Calculated properties

Cr6WSi (Pm-3) was studied in r²SCAN+rVV10, where its atomic volume equals 12.0 Å^3/atom. TaCoIr (Cmmm, no. 65) was studied in DFT (PBEsol), where its atomic volume equals 13.7 Å^3/atom. Within PBEsol+D3, Ga3AlP2As2 (Fmm2) (+1.5% biaxial strain in the (100) plane) is found to have an atomic volume of 21.9 Å^3/atom. Within DFT (PBEsol), Ba2SrTi3O9 (Amm2) is found to have an atomic volume of 12.4 Å^3/atom. Within MACE-MPA-0 (machine-learned potential), AgCdGaTe2Se (Cc, no. 9) ((100) plane strained biaxially by -1.5%) is found to have an atomic volume of 30.7 Å^3/atom. FeAl2B2 (P4/mbm, no. 127) was studied in DFT (PBEsol), where its atomic volume equals 9.4 Å^3/atom. Within PET-OMat-S (machine-learned potential), Cr7Ge (Pm-3, no. 200) ((111) plane strained biaxially by -1%) is found to have an atomic volume of 11.7 Å^3/atom. HfPtSe2Te2 (C2/m) was studied in rev-vdW-DF2, where its atomic volume equals 25.5 Å^3/atom. TiCoPtAl (F-43m, no. 216) (ε_[001] = +1.2%, uniaxial) was studied in DFT (PBEsol), where its atomic volume equals 13.6 Å^3/atom. Within r2SCAN meta-GGA, ZnIrBr6 (R-3, no. 148) is found to have an atomic volume of 25.2 Å^3/atom. When unstrained Hf3N4 (I-43d) is measured, the volume is 10.75 Å³/atom (diffraction). Within rMS-RPBEl, cubic trihafnium tetranitride (I-43d, no. 220) ((110) plane strained biaxially by -1.5%) is found to have an atomic volume of 10.5 Å^3/atom. LaFeGa3 (I4mm, no. 107) was studied in r2SCAN meta-GGA, where its atomic volume equals 19.5 Å^3/atom. Ti4Ru3 (R-3) was studied in r2SCAN meta-GGA, where its atomic volume equals 14.7 Å^3/atom. CsPbSiO3F (P-6m2, no. 187) was studied in DFT (PBEsol), where its atomic volume equals 19.8 Å^3/atom. Within MACE-MPA-0 (machine-learned potential), Fe5PdNi6 (Cmmm, no. 65) (ε_[100] = -3%, uniaxial) is found to have an atomic volume of 11.7 Å^3/atom. Within MACE-MPA-0 (machine-learned potential), Ru3NiAl4 (Cmmm, no. 65) (ε_[001] = +0.8%, uniaxial) is found to have an atomic volume of 13.4 Å^3/atom. Within DFT (PBEsol), Sn3Te4 (C2/m) (at 4.5 GPa) is found to have an atomic volume of 28.9 Å^3/atom. PbHg4Te5 (I-4m2) was studied in vdW-DF3-opt2, where its atomic volume equals 38.1 Å^3/atom. Within SCAN, PbHgZn2Se4 (P3m1) (remark: doubtful: the cell isn't fully relaxed) is found to have an atomic volume of 27.6 Å^3/atom. Within PET-OMat-S (machine-learned potential), Ir3Co4 (R3m) (+1% uniaxial strain along [1-100]) is found to have an atomic volume of 12.8 Å^3/atom. Within EAM (force field), Fe2CoNi8 (C2/m, no. 12) is found to have an atomic volume of 11.0 Å^3/atom. Pb5CdSe3Te3 (P3m1, no. 156) was studied in HSE06 hybrid DFT, where its atomic volume equals 30.7 Å^3/atom. Nb7Pb (I4/mmm, no. 139) was studied in DFT (PBEsol), where its atomic volume equals 18.2 Å^3/atom. In experiments on unstrained SrTa4O11 (P6322), the volume is 13.05 Å³/atom (295 K, diffraction). SrTa4O11 (P6322) (+2% uniaxial strain along [1-100]) was studied in MACE-MPA-0 (machine-learned potential), where its atomic volume equals 13.5 Å^3/atom.